DFT results

We ran SOGGA on AgSbTe2 (Amm2) and found that its volume per atom is 26.1 Å³ per atom. Experiment gives AgSbTe2 (P4/mmm) a volume of 27.91 Å³/atom (293 K, diffraction). When hcp Mg (+2% biaxial strain in the (0001) plane) is calculated with EAM (force field), the volume per atom is 23.4 Å³ per atom. As measured, unstrained Mg (P63/mmc) has a volume of 23.24 Å³/atom (diffraction). We ran CHGNet 0.3.0 (machine-learned potential) on AlCr2ScO6 (R3) (-0.8% uniaxial strain along [0001]) and found that its volume per atom is 10.2 Å³ per atom. When Co3RhSc4 (P4/mmm) is calculated with PBEsol, the volume per atom is 15.0 Å³ per atom. When WTa2S4Se2 (P3m1) is calculated with rVV10, the volume per atom is 21.0 Å³ per atom. We ran PBEsol on BiSnK (P6_3mc) and found that its volume per atom is 37.8 Å³ per atom. We ran r²SCAN on ordered Hg0.5Cd0.5S0.5Te0.25Se0.25 (P1) and found that its volume per atom is 29.0 Å³ per atom. When Ni5PbAs (P4/mmm) is calculated with HISS, the volume per atom is 12.9 Å³ per atom. When C2Cl4N3P (Cmcm) (at 2 GPa) is calculated with SevenNet-l3i5+D3(BJ) (machine-learned potential), the volume per atom is 17.5 Å³ per atom. When Ni3FeMn2 (P4/mmm) is calculated with PBEsol, the volume per atom is 10.6 Å³ per atom. When Sr2WO4 (I4/mmm) (+3% biaxial strain in the (100) plane) is calculated with vdW-DF3-opt2, the volume per atom is 14.6 Å³ per atom. We ran PET-OMat-S (machine-learned potential) on ZnRu3Ta8 (P4/mmm) (at 8 GPa) and found that its volume per atom is 16.2 Å³ per atom.